Calculated properties

When Cs2HfF6 (P-3m1) is calculated with r²SCANh (remark: without LO-TO splitting), the highest optical phonon frequency at Γ is 587 cm⁻¹.
When chalcopyrite ZnSnP2 is calculated with AM05 (remark: without LO-TO splitting), the highest optical phonon frequency at Γ is 349 cm⁻¹.
Experiment gives Ta4AlC3 (P63/mmc) a highest zone-centre phonon of 685 cm⁻¹ (α, highest Raman-active mode, E1g, Raman spectroscopy). When Ta4AlC3 MAX phase is calculated with HSE (remark: without LO-TO splitting), the highest optical phonon frequency at Γ is 701 cm⁻¹.
Measurements on TmPO4 (I41/amd) find a highest zone-centre phonon of 1061 cm⁻¹ (295 K, micro-Raman). We ran vdW-DF2 on zircon-type TmPO4 (remark: without LO-TO splitting) and found that its highest optical phonon frequency at Γ is 972 cm⁻¹.
As measured, CdCr2O4 (Fd-3m) has a highest zone-centre phonon of 647 cm⁻¹ (cubic spinel, single crystal, 290 K, Raman scattering). When spinel CdCr2O4 (Fd-3m) is calculated with r²SCAN+D4 (remark: without LO-TO splitting), the highest optical phonon frequency at Γ is 697 cm⁻¹.
Experimentally, TbPO4 (I41/amd) has a highest zone-centre phonon of 1049 cm⁻¹ (zircon, single crystal, 298 K, highest Raman-active mode, B1g internal; 11 of 12 expected Raman modes observed, polarized Raman). When TbPO4 (I41/amd) is calculated with RPBE (remark: without LO-TO splitting), the highest optical phonon frequency at Γ is 988 cm⁻¹.
When calcite-type FeBO3 (R-3c) is calculated with optB88-vdW (remark: without LO-TO splitting), the highest optical phonon frequency at Γ is 1151 cm⁻¹.
Measurements on MgAl2O4 (Fd-3m) find a highest zone-centre phonon of 782 cm⁻¹ (cubic spinel, single crystal, Raman spectroscopy). We ran r²SCAN on MgAl2O4 spinel (remark: without LO-TO splitting) and found that its highest optical phonon frequency at Γ is 769 cm⁻¹.
In the lab, PtS2 (P-3m1) shows a highest zone-centre phonon of 343 cm⁻¹ (film, Raman). We ran optB86b-vdW on 1T-PtS2 (P-3m1) (remark: without LO-TO splitting) and found that its highest optical phonon frequency at Γ is 327 cm⁻¹.
As measured, Cs2NaFeCl6 (Fm-3m) has a highest zone-centre phonon of 299.7 cm⁻¹ (single crystal, 110 K, polarised Raman scattering). When double perovskite Cs2NaFeCl6 (Fm-3m) is calculated with AM05 (remark: without LO-TO splitting), the highest optical phonon frequency at Γ is 274 cm⁻¹.
Measurements on ZnTe (F-43m) find a highest zone-centre phonon of 177 cm⁻¹ (zinc blende, single crystal, 300 K, off-resonance Raman). We ran rVV10 on ZnTe (remark: without LO-TO splitting) and found that its highest optical phonon frequency at Γ is 167 cm⁻¹.
Experiment gives BaWO4 (I41/a) a highest zone-centre phonon of 926 cm⁻¹ (scheelite, single crystal, 300 K, Raman scattering). When scheelite-type BaWO4 (I41/a) is calculated with PET-OMat, harmonic, on a structure that the potential relaxed and DFT didn't (remark: without LO-TO splitting), the highest optical phonon frequency at Γ is 869 cm⁻¹.
In the lab, Ga2S3 (Cc) shows a highest zone-centre phonon of 407 cm⁻¹ (powder, Raman scattering). When α′-Ga2S3 (Cc) is calculated with rVV10 (remark: without LO-TO splitting), the highest optical phonon frequency at Γ is 372 cm⁻¹.
Experimentally, Cu3N (cubic anti-ReO3, Pm-3m) has a highest zone-centre phonon of 629.1 cm⁻¹ (film, FTIR reflectivity and transmissivity). We ran RPBE on anti-ReO3 Cu3N (remark: without LO-TO splitting) and found that its highest optical phonon frequency at Γ is 596 cm⁻¹.
When Y3Al5O12 (Ia-3d) is measured, the highest zone-centre phonon is 857 cm⁻¹ (garnet, powder, 300 K, Raman spectroscopy). We ran PBEsol, harmonic, on the crystal relaxed again in that on YAG (Y3Al5O12) (remark: without LO-TO splitting) and found that its highest optical phonon frequency at Γ is 847 cm⁻¹.
Experimentally, CdF2 (Fm-3m) has a highest zone-centre phonon of 315 cm⁻¹ (300 K, Raman scattering). When fluorite CdF2 (Fm-3m) is calculated with PET-OMAD, harmonic, on a structure that the potential relaxed and DFT didn't (remark: without LO-TO splitting), the highest optical phonon frequency at Γ is 301 cm⁻¹.